First-principles data

Formula, Symmetry, System, lab value, Functional, Remark, Result
Ag2TcBr6, No. 148, -, -, HSE03, -, density of states within about 0.2 eV of the Fermi energy 0.808 states/eV per atom
IrAl6Si2(10-10) surface, No. 189, 5.8 Å thick layer, -, r²SCAN+SOC, -, density of states within about 0.2 eV of the Fermi energy 0.274 states/eV per atom
CeNi9Si2, No. 141, "neutral silicon antisite on the nickel site (10-fold site), 24-atom host supercell", -, r2SCAN, "doubtful: the average over energy may be far from the value at the Fermi level itself, and can even change the other way", density of states within about 0.4 eV of the Fermi energy 1.053 states/eV per atom
HgSnS(11-20) surface, No. 156, 9.9 Å thick layer, -, HSE12, -, theoretical smallest direct gap 1.825 eV
RhCo3Pt, -, "(11-20) film, about 8 Å thick, with Ir for the outermost Rh", -, HISS, -, net spin moment 1.57 μ_B/atom
bismuth oxyselenide(100) surface, No. 15, 12.4 Å thick layer, -, vdW-DF2, doubtful: it includes the strain energy of another functional's geometry, E_surf 0.32 J/m2
RhAg2F8, No. 12, -, -, SevenNet-0 (machine-learned potential), -, average volume per atom 15.2 Å³ per atom
Pd2TlSe3, No. 164, "cadmium incorporated on the thallium sublattice, 1 out of 6", -, PBEsol, -, theoretical electronic gap between occupied and empty levels 0.000 eV
RuAl6, No. 63, "indium incorporated on the aluminum sublattice (site 3 of 3), 1 out of 24", -, PBEsol, -, density of states within about 0.4 eV of the Fermi energy 0.282 states/eV per atom
BeCu, Pm-3m, "(110) surface, 15.1 Å film", -, LDA, -, density of states within about 0.2 eV of the Fermi energy 0.295 states/eV per atom
MnPt2Se6, -, "neutral Pt vacancy in a sheet, 27-atom cell", -, HSE06, -, theoretical widest DOS gap near the Fermi level E_F 0.606 eV; theoretical electronic gap between occupied and empty levels 0.606 eV; total spin magnetic moment of the cell 9 μB; maximum atom-resolved spin moment 3.723 μB
MgMoF6, No. 12, "two-dimensional structure, 2-layer", -, rVV10, -, electron affinity 6.28 eV
InGa4PAs4, R3m, "(11-20) surface, 8.1 Å film", -, PBEsol, -, E_surf 0.62 J/m2
wurtzite-stannite Cu2MnGeS4, -, -, "ordered moment = 4.3 μB (for Mn, neutron diffraction)", r2SCAN, -, maximum atom-resolved spin moment 4.306 μB
In2Al5P3As4, No. 160, "silicon incorporated on the phosphorus sublattice (next to 4 Al), 1 out of 9", -, LDA, doubtful: it includes the strain energy of another functional's geometry, substitution energy 2.35 eV
CoPt5Ni6(001) surface, No. 71, 16.8 Å thick layer, -, r2SCAN, -, density of states within about 0.2 eV of the Fermi energy 1.114 states/eV per atom; spin polarisation near the Fermi level -64.03 %; maximum atom-resolved spin moment 2.199 μB
LaTlI, No. 164, -, -, SevenNet-0+D3(BJ) (machine-learned potential), -, Voigt–Reuss–Hill shear modulus 7.31 GPa; Hill Young's modulus E_H 19.91 GPa; stiffness matrix element C11 47.49 GPa; stiffness matrix element C12 28.51 GPa; stiffness matrix element C13 20.15 GPa; stiffness matrix element C33 19.85 GPa
yttrium(III) telluride(001) surface, No. 70, 19.3 Å thick layer, -, HSE06, -, E_surf 0.37 J/m2
InAlAsSb(100) surface, No. 59, 7.5 Å thick layer, -, HISS, doubtful, work function 4.33 eV
Y2Pd9Te, No. 123, "scandium incorporated on the yttrium sublattice, 1 out of 4", -, BEEF-vdW, doubtful: it includes the strain energy of another functional's geometry, substitution energy 0.19 eV
RuPd5GeSi2(110) surface, No. 38, 6.9 Å thick layer, -, r²SCAN+SOC, -, work function 4.60 eV
Mn4FePtNi4, No. 83, -, -, PET-OMat-S (machine-learned potential), -, average volume per atom 12.7 Å³ per atom
tungsten disulfide, No. 31, -, -, MS-PBEl, -, density of states within about 0.4 eV of the Fermi energy 0.281 states/eV per atom
Ti2Sn, No. 194, "yttrium incorporated on the tin sublattice, 1 out of 12", -, HSE06, "doubtful: the average over energy may be far from the value at the Fermi level itself, and can even change the other way", density of states within about 0.4 eV of the Fermi energy 0.506 states/eV per atom